rigid-ion Morse (force field) predicts that cubic barium zirconate [Pm$\bar{3}$m] (+1% [111] uniaxial strain) has a volume of 14.8 Å³/atom. Measurements on unstrained BaZrO3 (Pm-3m) find a volume of 14.73 Å³/atom (diffraction).
LDA gives α-PbO2-type tin dioxide [Pbcn] (-1% (010) biaxial strain) a volume of 11.8 Å³/atom. In experiments on unstrained SnO2 (P42/mnm), the volume is 11.91 Å³/atom (diffraction).
PBEsol predicts that rhombohedral Sc$_6$InN$_7$ [R$\bar{3}$m] (+2% (0001) biaxial strain) has a lattice constant a of 3.252 Å, a lattice constant c of 53.82 Å, a density of 4.878 g/cm³, a mean distance to the nearest neighbour of 2.265 Å, a shortest distance from In to its first shell of neighbours of 2.320 Å and a longest distance from In to its first shell of neighbours of 2.320 Å.
vdW-DF predicts that tetragonal Sr$_2$Cu$_3$O$_4$Br$_2$ [I4/mmm] (+1% [001] uniaxial strain) has a density of states within about 0.4 eV of the Fermi level of 0.305 states/eV per atom and a largest spin moment on one atom of 0.000 μB.